First-principles data

| compound | space group | system | theory | remark | result | experimental value |
|---|---|---|---|---|---|---|
| cubic LiMoOsAl | F-43m | ε_biax = +2.4% in the (001) plane | PET-OMat-S (machine-learned potential) | without LO-TO splitting | highest zone-center phonon frequency 457 cm-1 | - |
| hexagonal PbAl2O4 | P6322 | - | r2SCAN | - | mean electron effective mass 0.90 m_e | - |
| NaK2P | Fm-3m | - | PET-MAD-S 1.6 (machine-learned potential) | - | elastic constant C11 14.21 GPa; elastic constant C12 23.15 GPa; elastic constant C44 20.79 GPa | - |
| CaMgSe2 | R3m | - | PBEsol | - | elastic Debye temperature 330.0 K | - |
| tetragonal LiO | P42/mnm | uniaxially strained by +1.6% along [100], zero transverse strain | r2SCAN | without LO-TO splitting | highest zone-center phonon frequency 873 cm-1 | unstrained LiO (P63/mmc): highest zone-centre phonon = 788 cm⁻¹ (powder, Raman) |
| orthorhombic CsMgZn3Sb3 | Pmm2 | - | r2SCAN | - | volume 28.9 Å³/atom | - |
| TaP | I41md | - | PBEsol | - | lowest optical phonon at the zone centre (negative if imaginary) 143.8 cm⁻¹ | - |
| rhombohedral AlRhF6 | R-3 | -1.5% [1-100] uniaxial strain | HSE06 | - | theoretical smallest direct gap 4.390 eV | - |
| MgIn2Se2S2 | P1 | - | LDA | doubtful: it includes the strain energy of another functional's geometry | formation energy -0.78 eV/atom | - |
| monoclinic Ni4MgSb | C2/m | - | PBEsol | - | elastic Debye temperature 319.4 K | - |
| monoclinic In3Y2SbTe6 | Cm | - | r2SCAN | - | mean electron effective mass 0.36 m_e | - |
| FeC2N2S2 | C2/m | +0.75% uniaxial strain along [100] | BEEF-vdW | not the ground state | volume 18.1 Å³/atom | unstrained FeC2N2S2 (C2/m): volume = 16.92 Å³/atom (10 K, diffraction) |
| hexagonal AuCuGa2O4 | P-6m2 | at a pressure of 4 GPa | r2SCAN | - | volume 11.2 Å³/atom | - |
| rocksalt ZnO | Fm-3m | uniaxially strained by -1.5% along [111], zero transverse strain | PBEsol+D4 | - | energy relative to the unstrained cell 2.105 meV/atom; uniaxial stress, positive in tension -4.726 GPa | - |
| monoclinic Cd4HgSSeTe3 | Cm | - | HSE06 | doubtful: it includes the strain energy of another functional's geometry | energy of mixing from Cd5SSeTe3 and Hg5SSeTe3 in the Cm structure -11.27 meV/atom | - |
| Sr4SeSBr4 | C2/m | - | r²SCAN+D3(BJ) | - | hole mass (harmonic mean over directions) 1.057 m_e; highest zone-centre vibration of the computed cell 212.4 cm⁻¹; energy of mixing from Sr2SeBr2 and Sr2SBr2 in the R-3m structure 2.412 meV/atom | - |
| orthorhombic V3MoSi2 | Cmmm | - | PBEsol | - | density of states within about 0.2 eV of the Fermi level 0.921 states/eV per atom; shear modulus (Hill average) 74.05 GPa; Young's modulus (Hill average) 198.8 GPa; Poisson's ratio (Hill average) 0.342; longitudinal speed of sound in a polycrystal 6.923 km/s; transverse speed of sound in a polycrystal 3.392 km/s | - |
| tetragonal SrHfPd2 | P4/mmm | - | LDA | without LO-TO splitting | highest zone-center phonon frequency 166 cm-1 | - |
| monoclinic Al4SbN3 | Cm | - | LDA | doubtful | density of states within about 0.4 eV of the Fermi level 0.230 states/eV per atom | - |
| orthorhombic TaVSn | Imma | - | OFR2 | - | volume 17.2 Å³/atom | - |
| monoclinic C2Cl4S2 | P21/c | at a pressure of 3 GPa | HSE06+D3(BJ) | - | lowest optical phonon at the zone centre (negative if imaginary) 47.16 cm⁻¹ | - |
| rhombohedral Te2Se | R3m | ε_biax = +2.4% in the (0001) plane | PBEsol+D3(BJ) | - | theoretical smallest direct gap 0.643 eV | - |
| orthorhombic ordered Sc0.4Al0.6N | Imm2 | - | PBEsol | - | shear modulus (Hill average) 67.32 GPa; Young's modulus (Hill average) 178.2 GPa; Poisson's ratio (Hill average) 0.324; longitudinal speed of sound in a polycrystal 8.738 km/s; transverse speed of sound in a polycrystal 4.463 km/s | - |
| trigonal Cd5MgSe3Te3 | P3m1 | - | PET-MAD-S 1.6+D3(BJ) (machine-learned potential) | - | elastic constant C44 5.60 GPa; Poisson's ratio (Hill average) 0.400; longitudinal speed of sound in a polycrystal 3.205 km/s; transverse speed of sound in a polycrystal 1.309 km/s; elastic Debye temperature 140.3 K | - |